crystal; space group; system; functional; remark; result; experiment
Cs2SiF6; Fm-3m; -; DFT-PBEsol; -; mean atomic volume 19.2 Å3/atom; volume = 19.52 Å³/atom (diffraction)
FeNiS₄; P2/m; -0.5% [100] uniaxial strain; DFT-PBE; -; density of states within about 0.2 eV of the Fermi energy 0.561 states/eV per atom; -
Ge₄HfN₈Si; C2/m; -0.75% [001] uniaxial strain; DFT-PBE; -; electron band mass 0.22 m_e; -
Sn2PbSi5; Cm; -; DFT-r2SCAN; -; mean atomic volume 25.6 Å3/atom; -
SnGeSSe; -; sheet, +1% uniaxial strain along a shortest lattice vector; DFT-PBEsol; -; ionization energy 4.68 eV; -
ordered Mg₀.₅Zn₀.₅O; P4/mmm; (001)-plane biaxial strain: +1.5%, cell clamped out of plane; GW (G0W0 from PBE); -; calculated band gap Eg 3.07 eV; Mg0.5Zn0.5O (alloy, P63mc): band gap = 4.5 eV (film)
PdFe2Co; P-6m2; -; DFT (LDA); -; "density of states within about 0.2 eV of the Fermi energy 1.250 states/eV per atom; average band velocity magnitude at EF 2.289 10⁵ m/s; spin polarization around the Fermi energy -63.02 %; largest local spin magnetic moment μ_spin 2.601 Bohr magnetons"; -
Ca₂O₁₃Ti₄V₂; C2/m; -; PBE+U; -; net magnetic moment μ 0.19 Bohr magnetons per atom; -
hexagonal potassium antimonide; -; at p = 2 GPa; HSE06@PBE; -; calculated band gap Eg 1.22 eV; K3Sb (hexagonal, P63/mmc): band gap = 1.1 eV (n-type photocathode)
BrClHf; P4/nmm; -; DFT-PBE; without LO-TO splitting; top zone-centre optical mode 242 cm⁻¹; -
ordered Ge₀.₂₅Si₀.₇₅O₂; Pmmm; -; PET-OMAD-S+D3(BJ) (machine-learned potential); -; mean atomic volume 8.1 Å3/atom; -
ordered CdSe₀.₅Te₀.₅; P4̄m2; -; LAK; -; calculated minimum direct band gap 1.081 eV; -
Ga5AlP6; C222; +1.2% biaxial strain in the (001) plane; GFN1-xTB (tight binding); -; mean atomic volume 22.6 Å3/atom; -
ordered Ge₀.₅Si₀.₅O₂; F4̄3m; -; DFT (LDA); -; electron band mass 0.55 m_e; -
ZnSnO₃ (zinc metastannate); R3c; -; DFT-PBE; -; mean atomic volume 11.8 Å3/atom; -
ordered Sb₂S₁.₅Te₁.₅; C2/m; -; PET-OMat-S+D3(BJ) (machine-learned potential); -; mean atomic volume 28.3 Å3/atom; -
B₄GdIr₃; P6₃/m; -; PBE+U; -; largest local spin magnetic moment μ_spin 6.860 Bohr magnetons; -
BiHoPt; P4₂/mmc; -; DFT-PBEsol; doubtful: the average over energy may be far from the value at the Fermi level itself, and can even change the other way; density of states within about 0.4 eV of the Fermi energy 1.748 states/eV per atom; -
Au₃Sb₄Y₃; I4̄3d; -; PET-MAD-S 1.6 (machine-learned potential); -; mean atomic volume 24.3 Å3/atom; volume = 23.66 Å³/atom (diffraction)
GeIrNi₃Si₃; R3; at p = 4.5 GPa; DFT-PBEsol; -; calculated band gap Eg 0.00 eV; -
HfO₄Sn; P4̄m2; -; SevenNet-0 (machine-learned potential); -; mean atomic volume 11.7 Å3/atom; -
MgO (magnesium oxide); R3̄m; (0001)-plane biaxial strain: +1.5%, cell clamped out of plane; DFT-PBEsol; -; "energy relative to the unstrained structure 4.934 meV/atom; ⟨σ∥⟩ (tension positive) 5.828 GPa"; -
Fe₃Ni₅PdPt₃; Pm; +1% [100] uniaxial strain; DFT-PBE; -; net magnetic moment μ 1.18 Bohr magnetons per atom; -
ordered Sc₀.₅Ga₀.₅N; P3m1; -; DFT-PBEsol; -; "density 5.744 g/cm³; average nearest-neighbor distance ⟨dNN⟩ 2.165 Å; a 3.099 Å; c lattice constant 14.88 Å"; -
ordered In₀.₅Ga₀.₅P₀.₅As₀.₅; P3m1; -3% [0001] uniaxial strain; DFT-PBE; -; mean atomic volume 24.6 Å3/atom; -
A-type lanthanum oxide; -; (101̄0) plane strained biaxially by +1.5%; DFT-PBEsol; -; static k value 27.7; unstrained La2O3 (P-3m1): static permittivity = 30 (approximate)
GeN₄OSeSi₃; P1; (100) plane strained biaxially by -1.5%; revTPSS; -; electron band mass 0.68 m_e; -
RhPtCu6; P-6m2; -; DFT-PBE; -; mean atomic volume 12.9 Å3/atom; -
ordered Hf₀.₅Zr₀.₅TaTe₄; P2/m; -; PBE+D3(BJ); -; density of states within about 0.4 eV of the Fermi energy 0.478 states/eV per atom; -
In₃O₆Y; R3; -; HSE06@PBE; -; calculated band gap Eg 3.49 eV; -
InZn₂Zr; P4/mmm; -; DFT-PBEsol; -; "density 7.901 g/cm³; average nearest-neighbor distance ⟨dNN⟩ 2.914 Å; a 4.168 Å; c lattice constant 4.075 Å; mean distance between the indium site and the 12 closest atoms 2.925 Å"; -
NiSi₂ (nickel disilicide); Fm3̄m; -3% uniaxial deformation along [110], cell otherwise fixed; GFN1-xTB (tight binding); -; "energy relative to the unstrained structure 5.524 meV/atom; uniaxial normal stress (compression negative) -4.102 GPa"; -